Q: What does PBE give for MgS2O7 (C2)?
A: The cell volume per atom is 13 Å3/atom.

Q: What does r2SCAN give for Hf2NNi (Cmcm, orthorhombic)?
A: The cell volume per atom is 14 Å3/atom.

Q: What does r²SCAN+D4 give for LaLiP2Se6 (R3, rhombohedral)?
A: The cell volume per atom is 26 Å3/atom.

Q: What does r²SCAN+D4 give for C3ClN (P2_1/m, monoclinic)?
A: The cell volume per atom is 18 Å3/atom.

Q: What does r²SCAN+rVV10 give for Cr2Se2BrCl (P3m1)?
A: The cell volume per atom is 22 Å3/atom.

Q: What does PBE give for α-Ti?
A: The cell volume per atom is 17 Å3/atom.
As measured, it has a volume of 17.66 Å³/atom (diffraction).

Task: estimate the PBE result for Al4LaLi4Mg4 (I4/mmm, tetragonal).
Answer: cell volume per atom 20 Å3/atom

Task: estimate the r²SCAN+D4 result for Br7NP2 (C2, monoclinic).
Answer: cell volume per atom 32 Å3/atom

Q: What does r2SCAN give for Hf3Pb (R3m, rhombohedral)?
A: The cell volume per atom is 23 Å3/atom.

Q: What does r2SCAN give for H3LiLu (P6_3/mmc, hexagonal)?
A: The cell volume per atom is 10 Å3/atom.

Task: estimate the r²SCAN+U result for F4Mn2SiTh (Cm, monoclinic).
Answer: cell volume per atom 17 Å3/atom

Q: What does r2SCAN give for CdNi4Sc (F-43m, cubic)?
A: The cell volume per atom is 13 Å3/atom.

Task: estimate the r²SCAN+U result for AsF5Mn4 (C2, monoclinic).
Answer: cell volume per atom 14 Å3/atom

Task: estimate the r²SCAN+rVV10 result for AgCl6Cs2Na (I4/mmm, tetragonal) (spin-unpolarized).
Answer: cell volume per atom 29 Å3/atom

Task: estimate the r2SCAN result for CrF3Tl (I4/mcm, tetragonal).
Answer: cell volume per atom 15 Å3/atom

Q: What does PBE give for Ce2Ir3Re (P6_3/mmc, hexagonal)?
A: The cell volume per atom is 19 Å3/atom.